Simulation summary

Al<sub>2</sub>CS [R3m, No. 160], (11-20) surface, film thickness 6.9 Å / r2SCAN meta-GGA (remark: doubtful: it includes the strain energy of another functional's geometry) / surface energy: 1.33 J/m²
chalcopyrite CuGaSe2 [I-42d], Sn substituting for Ga, 1 in 8 / GGA-PBE / lattice constant a: 5.711 Å / lattice constant c: 11.40 Å / mean distance from the doped site to its 4 nearest neighbours: 2.725 Å / change in volume per atom: 2.355 %
BaCP<sub>2</sub> [R-3m, No. 166], (10-10) surface, film thickness 9.0 Å / GGA-PBEsol / surface energy: 0.03 J/m²
Ge<sub>4</sub>Si [C2/m, No. 12], neutral V<sub>Ge</sub> (site 1 of 4), supercell of 30 atoms / GGA-PBEsol / mean outward shift of the defect site's first shell of neighbours: -0.365 Å / largest shift of a host atom: 0.409 Å
AlBN<sub>2</sub> [P-4m2, No. 115], Si<sub>Al</sub>, 1 of 8 replaced / GGA-PBE (remark: doubtful: it includes the strain energy of another functional's geometry) / substitution energy: 2.02 eV
monoclinic NiP<sub>2</sub> [C2/c, No. 15] / GGA-PBE (remark: doubtful: the k-points may have missed a band edge, or a crossing of bands) / calculated band gap: 0.43 eV [observed: optical gap 0.73 eV (298 K)]
rhombohedral Bi<sub>2</sub>Te<sub>3</sub>, free-standing 2D crystal, 1-layer slab / r2SCAN+rVV10 / mean electron effective mass: 0.11 electron masses
Pt<sub>2</sub>PbSnS<sub>3</sub>Se<sub>5</sub>, free-standing 2D crystal / GGA-PBE (remark: doubtful) / electron affinity: 5.18 eV
W, (001)-oriented film, ca. 14 Å thick, outermost tungsten exchanged for niobium / DFT-LDA / density of states within about 0.2 eV of the Fermi level: 0.922 states/eV per atom
Ru<sub>2</sub>NbTa [P2/m, No. 10] / GGA-PBEsol (remark: without LO-TO splitting) / highest zone-center phonon frequency: 240 cm⁻¹
MnMgF<sub>4</sub> [Cmmm, No. 65], neutral V<sub>F</sub> (next to 1 Mg and 2 Mn), supercell of 24 atoms / HSE06 hybrid DFT (remark: doubtful) / calculated widest gap near the Fermi level: 2.260 eV
cubic Sn<sub>3</sub>Y, (111) surface, film thickness 13.4 Å / DFT-LDA (remark: doubtful) / density of states within about 0.2 eV of the Fermi level: 0.545 states/eV per atom
InAl2P2As [P3m1], (11-20) surface, 8.0 Å film / GGA-PBEsol / electron affinity: 4.23 eV
Ni<sub>2</sub>Cl<sub>3</sub>Br [C2/m, No. 12] / rev-vdW-DF2 / hole mass (harmonic mean over directions): 1.038 m_e / largest spin moment on one atom: 1.425 μB
Sn<sub>2</sub>SiGeO<sub>8</sub> [P1, No. 1] / MACE-MPA-0 (machine-learned potential) / shear modulus (Hill average): 16.10 GPa / Young's modulus (Hill average): 37.05 GPa / highest zone-centre vibration of the computed cell: 957.1 cm⁻¹ / Poisson's ratio (Hill average): 0.150 / longitudinal speed of sound in a polycrystal: 3.364 km/s / transverse speed of sound in a polycrystal: 2.158 km/s
C [R-3m, No. 166] / r2SCAN+rVV10 / volume: 8.9 Å³ per atom [observed: C (Fd-3m): volume 5.67 Å³/atom (323 K, diffraction)]
Mg<sub>4</sub>Se<sub>3</sub>Te [Cm, No. 8] / GGA-PBE / calculated band gap: 2.17 eV
Mo2SeSTe2, atomically thin sheet / HSE06 hybrid DFT (remark: doubtful) / ionization potential: 4.99 eV
In6TeSSe4 [Cm, No. 8], atomically thin sheet, N = 2 layers / PBE+D3(BJ) (remark: doubtful) / electron affinity: 4.17 eV
Al2InGa3Sb6 [Cm], (010) surface, 6.6 Å film / DFT-LDA (remark: doubtful: the gap is so narrow that the bands may be crossed or inverted) / calculated band gap: 0.08 eV
GeSi<sub>3</sub> [Cmcm, No. 63] / HSE06@PBE / calculated widest gap near the Fermi level: 1.026 eV / calculated gap between filled and empty levels: 1.026 eV
Ga<sub>5</sub>In<sub>3</sub>As<sub>8</sub> [Amm2, No. 38] / DFT-LDA / volume: 24.1 Å³ per atom
InSc<sub>3</sub>N<sub>4</sub> [I4/mmm, No. 139], (100) surface, film thickness 9.0 Å / r2SCAN meta-GGA / ionization potential: 4.10 eV
Hf<sub>3</sub>GeO<sub>8</sub> [P-43m, No. 215], neutral V<sub>Hf</sub>, supercell of 24 atoms / GGA-PBEsol / net spin moment of the cell: 4 μB / largest spin moment on one atom: 0.538 μB
MoN [P6<sub>3</sub>/mmc, No. 194], S<sub>N</sub>, 1 of 16 replaced / PW91 / density of states within about 0.4 eV of the Fermi level: 0.450 states/eV per atom
AlInAsSb [P3m1, No. 156], Pb<sub>In</sub>, 1 of 9 replaced / r2SCAN+rVV10 (remark: doubtful: it includes the strain energy of another functional's geometry) / substitution energy: 1.20 eV
Ta<sub>2</sub>YLaO<sub>8</sub> [P2, No. 3], W<sub>Ta</sub> (site 2 of 2), 1 of 4 replaced / DFT-LDA (remark: doubtful) / largest spin moment on one atom: 0.602 μB
Si<sub>3</sub>CGe<sub>2</sub> [P3m1, No. 156], (11-20) surface, film thickness 9.1 Å / DFT-LDA / density of states within about 0.2 eV of the Fermi level: 0.166 states/eV per atom
La<sub>2</sub>CCl [R-3m, No. 166] / optB88-vdW / density of states within about 0.4 eV of the Fermi level: 0.334 states/eV per atom
W<sub>2</sub>MoO<sub>9</sub> [Cmmm, No. 65] / GGA-PBEsol / density: 5.628 g/cm³ / mean distance to the nearest neighbour: 1.898 Å / lattice constant a: 7.391 Å / lattice constant b: 12.78 Å / lattice constant c: 3.796 Å / mean distance from W to its 6 nearest neighbours: 1.901 Å
Ga2SeS [Pmn21], (100) surface, 5.6 Å film / DFT-LDA / calculated smallest direct gap: 0.322 eV
Zn<sub>2</sub>CdMgO<sub>4</sub> [P3m1, No. 156], (11-20) surface, film thickness 5.0 Å / HSE06@PBE / ionization potential: 7.10 eV